DFT results

BaCoP2O7 (space group P-1) by r2SCAN+rVV10 → maximum spin magnetic moment on a single atom 2.632 Bohr magnetons
Sr₃CaFe₄O₁₂ (space group P4/mmm, No. 123), Ru on the Fe site (Ru_Fe), 1 in every 8 substituted by r²SCAN → density of electronic states g(E) within roughly 0.4 eV on either side of the Fermi level 0.156 states/eV per atom, spin polarization near the Fermi level 9.74 %, maximum spin magnetic moment on a single atom 3.630 Bohr magnetons
hR24-WB₃ (space group R-3m, No. 166) by GGA-PBEsol → density of electronic states g(E) within roughly 0.2 eV on either side of the Fermi level 0.097 states/eV per atom, polycrystalline shear modulus in the Voigt-Reuss-Hill approximation 247.2 GPa, VRH Young's modulus 582.0 GPa, second-order elastic constant C11 651.7 GPa, second-order elastic constant C12 109.2 GPa, second-order elastic constant C13 179.6 GPa
Ga₄BP₄Sb, (11-20) film, thickness: approx. 8 Å, indexing: ordered cell, substitution: N for outermost P by HSE → EA 3.91 eV
Te₂SeO₇, vanadium on the Te site in a sheet, 1 in every 8 substituted by r²SCAN → EA 6.09 eV
Ti₂VSn (space group P4/mmm, No. 123), (110) facet, film thickness 11.7 Å by HSE03 (remark: doubtful: it includes the strain energy of another functional's geometry) → surface energy γ 1.76 J/m^2
Cs₂VF₄ (space group I4/mmm, No. 139), (001) facet, film thickness 7.3 Å by vdW-DF-C09 (remark: not the ground state; doubtful: it includes the strain energy of another functional's geometry) → surface energy γ 0.24 J/m^2
LaGd₂Al₃F₁₈ (space group Immm, No. 71) by HISS (remark: doubtful: it includes the strain energy of another functional's geometry) → alloy formation enthalpy from the Fm-3m parent compounds LaAlF₆ and GdAlF₆ 2.958 meV per atom
Li₄Ba₂SrCaBi₄ (space group C2/m, No. 12) by PET-OMat-S (machine-learned potential) → polycrystalline shear modulus in the Voigt-Reuss-Hill approximation 21.31 GPa, VRH Young's modulus 50.98 GPa, ω_max(Γ) of the simulation cell 342.1 cm⁻¹, alloy formation enthalpy from the P-3m1 parent compounds Li₂BaSrBi₂ and Li₂BaCaBi₂ 4.865 meV per atom, Poisson's ratio from the Hill-averaged bulk and shear moduli 0.196, polycrystalline P-wave velocity 3.148 km/s
Ba₂AuO₂I (space group R-3m, No. 166) by BEEF-vdW → bulk modulus 35 GPa
Ti₂GaC MAX phase, vanadium on the Ti site, 1 in every 16 substituted by DFT-LDA → density of electronic states g(E) within roughly 0.4 eV on either side of the Fermi level 0.398 states/eV per atom
Zr₃InB (space group Pm-3m, No. 221) by HSE → density of electronic states g(E) within roughly 0.4 eV on either side of the Fermi level 0.422 states/eV per atom
Ti₄AlCNO (space group Imm2, No. 44) by HSEsol → density of electronic states g(E) within roughly 0.4 eV on either side of the Fermi level 0.217 states/eV per atom
Y₅Ge₆ (space group Cmmm, No. 65), Sb on the Ge site (Sb_Ge) (9-fold site), 1 in every 18 substituted by DFT-LDA → density of electronic states g(E) within roughly 0.4 eV on either side of the Fermi level 0.460 states/eV per atom
LaSc2Ga2 (space group I4/mmm), neutral Ga-on-La antisite, 25-atom cell, from the pure elements by BEEF-vdW (remark: doubtful: it includes the strain energy of another functional's geometry) → formation energy 2.83 eV
Y4AgAl3 (space group P4/mmm), (110) surface, 12.6 Å film by DFT-LDA → work function φ 3.20 eV
BaNi₂Ga₂ (space group I4/mmm, No. 139) by r²SCAN → density of electronic states g(E) within roughly 0.2 eV on either side of the Fermi level 0.610 states/eV per atom
Pb2CdSnTe4 (space group R3m), (11-20) surface, 11.2 Å film by HSE → surface energy γ 0.25 J/m^2
PtTeCl₂ (space group P-1, No. 2), sheet, 2-layer slab by r2SCAN+rVV10 → cleavage energy E_cl 0.34 J/m^2
YScIr (space group Pnma, No. 62), (010) facet, film thickness 12.7 Å by HSE → density of electronic states g(E) within roughly 0.2 eV on either side of the Fermi level 0.611 states/eV per atom
Li₃Tl₂Br₅ (space group C2/m, No. 12), (010) facet, film thickness 8.3 Å by DFT-LDA → valence band maximum below the vacuum level 6.29 eV
YNi₄Ga₆ (space group P-6m2, No. 187), neutral Ni vacancy defect (Vac_Ni) (8-fold site), pure-element reservoirs, 33-atom supercell by MS-PBEl (remark: doubtful: it includes the strain energy of another functional's geometry) → formation energy 1.33 eV
Na₃SbCo₂O₆ (space group C2/m, No. 12), (010) facet, film thickness 13.6 Å by HISS → computed VBM–CBM gap 4.13 eV
TaNb₄Ge₃ (space group I4/mcm, No. 140), (101) facet, film thickness 9.1 Å by BEEF-vdW → computed VBM–CBM gap 0.00 eV
Ba₂Pt₈As (space group Cm, No. 8) by HSE → density of electronic states g(E) within roughly 0.4 eV on either side of the Fermi level 0.356 states/eV per atom
Sr₂ScPd₇P₃ (space group I-4m2, No. 119), K on the Sr site (K_Sr), 1 in every 4 substituted by r²SCAN → substitutional energy 2.26 eV
ilmenite-type ZnGeO3 (space group R-3), Rh substituting for Ge, 1 in 8 by PBE0 (remark: doubtful: the run may have ended in a false, metastable or unconverged electronic or spin state) → computed widest gap in the density of states around E_F 2.864 eV, computed ε(lowest unoccupied) − ε(highest occupied) 0.000 eV, maximum spin magnetic moment on a single atom 0.530 Bohr magnetons
Sc3SiC (space group Pm-3m), Al substituting for Si, 1 in 7 by GGA-PBEsol → density of electronic states g(E) within roughly 0.4 eV on either side of the Fermi level 0.406 states/eV per atom
Mg₃Hg₂Se₅ (space group I-4m2, No. 119), (100) facet, film thickness 8.5 Å by BLYP+D3(BJ) (remark: doubtful: it includes the strain energy of another functional's geometry) → surface energy γ 0.65 J/m^2
ScNbO₄ (space group C2/m, No. 12), (110) facet, film thickness 7.4 Å by HSE → computed E_g (direct) 5.489 eV; vs lab value: bulk ScNbO4 (monoclinic wolframite-type, P2/c): band gap = 4.8 eV (powder, UV-vis diffuse reflectance)
Y₃Pd₂Al₇ (space group R-3m, No. 166) by r2SCAN+D3(BJ) → ΔH_f -0.76 eV per atom
Mg5Rh6Te (space group Cmmm) by BEEF-vdW (remark: doubtful: it includes the strain energy of another functional's geometry) → ΔH_f -0.54 eV per atom